Calculated properties

| Formula | Space group | System | Theory | Remark | ΔEf [eV/atom] | lab value |
|---|---|---|---|---|---|---|
| La4FeCo3Sn4N4 | I-42m, no. 121 | - | SOGGA | doubtful: it includes the strain energy of another functional's geometry | -0.62 | - |
| NbS2F2 | P-1, no. 2 | - | r²SCAN+D3(BJ) | - | -2.09 | - |
| HfTaSe2Te2 | Cm | sheet, 1 layer | HSE06+D3(BJ) | doubtful: it includes the strain energy of another functional's geometry | -0.70 | - |
| Nb2V3Ru | Cmmm, no. 65 | - | AM05 | doubtful: it includes the strain energy of another functional's geometry | -0.12 | - |
| Ti2HfIr2CoAlGa | I212121, no. 24 | - | HSE06 hybrid DFT | - | -0.67 | - |
| W2Re2MoS6Se4 | Cm, no. 8 | - | rev-vdW-DF2 | - | -0.62 | - |
| Sc5ZrAu4 | P4/mmm | - | SOGGA | doubtful: it includes the strain energy of another functional's geometry | -0.62 | - |
| PtNi2Sn4 | R-3m | - | HSE06 hybrid DFT | doubtful: it includes the strain energy of another functional's geometry | -0.38 | - |
| Au4In2SnSb | I4/mmm, no. 139 | - | MACE-MPA-0 (machine-learned potential) | - | -0.14 | - |
| Cs3GaAs2 | C2/c, no. 15 | - | DFT (PBEsol) | - | -0.41 | - |
| Ca3Pd2Au | P4/mmm | - | PET-MAD-S 1.6 (machine-learned potential) | - | -0.73 | - |
| Ca3Mg2Ga4 | C2/m, no. 12 | - | HSE06 hybrid DFT | doubtful: it includes the strain energy of another functional's geometry | -0.37 | - |
| Pb2FeBiO6 | C2/m, no. 12 | - | r²SCAN+rVV10 | not the ground state; doubtful: it includes the strain energy of another functional's geometry | -1.26 | - |
| Cs2TcBr6 | Fm-3m, no. 225 | - | MACE-MPA-0 (machine-learned potential) | - | -1.29 | - |
| LaY2Sc3O9 | Cm | - | DFT-LDA | doubtful: it includes the strain energy of another functional's geometry | -3.77 | - |
| ordered Cs0.5K0.5ZnSb0.25P0.75 | Cm, no. 8 | - | r2SCAN meta-GGA | - | -0.52 | - |
| MgTi4Rh5 | P4/mmm, no. 123 | - | PET-OMat-S (machine-learned potential) | - | -0.75 | - |
| Ag3Sn | Imm2, no. 44 | - | DFT (PBEsol) | - | -0.01 | Ag3Sn (Pmmn): formation enthalpy = -18.8 kJ/mol (extrapolated from measurements at 327 to 427 K, at 298 K, by electromotive force measurements) |
| BaAu2GaSi | P4/nmm, no. 129 | - | DFT (PBEsol) | - | -0.57 | - |
| ordered Cu2SiTe0.5Se2.5 | P1, no. 1 | - | r2SCAN meta-GGA | - | -0.30 | - |
| MoCoNi2Si5 | I-4m2, no. 119 | - | PET-OMat-S (machine-learned potential) | - | -0.29 | - |
| LaCrB4 | Cmmm | - | TM | doubtful: it includes the strain energy of another functional's geometry | -0.50 | - |
| chalcopyrite-type zinc tin antimonide | - | - | DFT (PBEsol) | - | -0.02 | - |
| SnAsSe3 | P63mc | sheet, 1 layer | HSE06+D3(BJ) | doubtful: it includes the strain energy of another functional's geometry | -0.13 | - |
| La3N2S | P-3m1, no. 164 | - | HSE06 hybrid DFT | doubtful: it includes the strain energy of another functional's geometry | -1.73 | - |
| La2PbGe2 | P4/mbm, no. 127 | - | DFT (PBEsol) | - | -0.80 | - |
| ordered Cd0.5Zn0.5S0.75Se0.25 | R3m, no. 160 | - | SevenNet-0 (machine-learned potential) | - | -0.68 | - |
| V2ZnN | R-3m | - | optB88-vdW | doubtful: it includes the strain energy of another functional's geometry | -0.84 | - |
| TaW3B4 | Cm, no. 8 | - | r2SCAN meta-GGA | - | -0.49 | - |
| calcium indium sulfide (CaIn2S4) | I422, no. 97 | - | DFT (PBEsol) | - | -0.96 | - |
| Ag6Al | C2/m | - | r²SCAN+D3(BJ)-ATM | - | -0.02 | - |
| Rh4Ni5 | I4/mmm, no. 139 | - | DFT (PBEsol) | - | 0.05 | - |